Computed values

monoclinic Na2SnTeO6(001) surface (space group No. 14) by DD-RSH-CAM, as a correction to r2SCAN (remark: about 0.4 eV more on a face of like energy) -> E_vac − E_CBM (DD-RSH-CAM) 3.62 eV, ionisation energy of the most stable surface (DD-RSH-CAM) 8.14 eV
Ba2SrTeO6 (space group R-3) by DFT-HSE06 -> calculated energy gap 5.4 eV
orthorhombic Sr2Ga2O5 (space group No. 61), O self-interstitial (O_i) by DFT-r2SCAN -> binding energy of an extra oxygen atom to the host lattice -0.94 eV, relaxation volume of one O interstitial 5.1 Å3, total magnetic moment of the cell with one extra O atom relative to the pristine cell 0.00 Bohr magnetons
Ni5B2 (space group C2/c), interstitial Cl by DFT-r2SCAN -> total magnetic moment of the cell with one extra Cl atom relative to the pristine cell 0.00 Bohr magnetons
rhombohedral ErZrN2 (space group No. 166) by DFT-r2SCAN -> bulk modulus B 226 GPa
tetragonal Hg3CdS4 (space group No. 121) by G₀W₀@r2SCAN (with r2SCAN's spin-orbit coupling added) -> calculated direct QP gap (G₀W₀+SOC) 0.57 eV, calculated difference between the direct and fundamental band gaps (G0W0+SOC) 0.00 eV
orthorhombic SrCu2GeSe4 (space group No. 40), face: (0 1 0) by a search for surface states (r2SCAN) (remark: may differ on a face or cut of like energy) -> calculated portion of the bandgap spanned by surface states 0.15 eV, calculated energy by which filled surface states extend into the bandgap 0.13 eV, calculated extent of unoccupied surface states into the band gap 0.02 eV
orthorhombic BaCu5P3 (space group No. 63), H interstitial (H_i) by DFT-r2SCAN (remark: in a cell of 36 atoms) -> binding energy of an extra hydrogen atom to the host lattice -0.52 eV, relaxation volume of one H interstitial 7.0 Å3
cubic HfOS (space group No. 198) by DFT-HSE06 -> calculated direct gap E_g^dir 4.78 eV, calculated band gap in the presence of spin-orbit coupling 3.89 eV
monoclinic Y6GaSe5 (space group No. 12) by r2SCAN+rVV10 -> formation energy -1.9 eV atom⁻¹
orthorhombic Hf2Co2Zn (space group No. 71) by DFT-r2SCAN (remark: the magnetic order is undecided) -> net spin moment 0.0 μB/atom
monoclinic PtSe4 (space group No. 14) by r2SCAN+rVV10 -> volume 23 A^3/atom
monoclinic SrAu11Ge (space group No. 12) by DFT-r2SCAN -> formation energy -0.2 eV atom⁻¹
ilmenite-type CuVO3 (space group No. 148) by DFT-r2SCAN -> optical dielectric constant calculated with r2SCAN 17.62
monoclinic TlV3O8 (space group No. 11) by DFT-r2SCAN -> volume 14 A^3/atom [measured: volume 13.55 Å³/atom (diffraction)]
monoclinic AgAu5(010) surface (space group No. 12) by DFT-r2SCAN -> E_surf 1.0 J/m2